Task: estimate the AM05 result for tungsten molybdenum oxide (W2MoO9) in P-3m1, no. 164.
Answer: calculated band gap 0.31 eV

Q: What does rev-vdW-DF2 give for platinum palladium selenide (PtPdSe4) in P21/c, no. 14 (ε_[010] = +1%, uniaxial) (remark: doubtful: the gap is so narrow that the bands may be crossed or inverted)?
A: The calculated band gap is 0.08 eV.

Q: What does DFT-HSE06 give for Al4TeSe2S in P3m1, no. 156 ([1-100]–[11-20] shear strain: +1.5%)?
A: The calculated band gap is 1.07 eV.

Task: estimate the PW91 result for Sc4AlN5 in R-3m (-2.4% biaxial strain in the (0001) plane) (remark: doubtful: the gap is so narrow that the bands may be crossed or inverted).
Answer: calculated band gap 0.12 eV

Q: What does revTPSS give for InGaNAs in P3m1, no. 156 (ε_[1-100] = +1.2%, uniaxial)?
A: The calculated band gap is 0.00 eV.

Task: estimate the rSCAN result for Ge2Si3 in Cm, no. 8 (ε_biax = -3% in the (010) plane) (remark: doubtful: so small a gap may close between the k-points).
Answer: calculated band gap 0.09 eV

Q: What does GLLB-SC give for copper phosphide (CuP2) in P21/c, no. 14?
A: The calculated band gap is 1.52 eV.
In the lab, CuP2 (P21/c) shows a band gap of 1.55 eV (optical absorption edge at room temperature).

Q: What does DFT (LDA) give for Si3GeSn2 in Imm2, no. 44 (ε_biax = +2% in the (001) plane)?
A: The calculated band gap is 0.00 eV.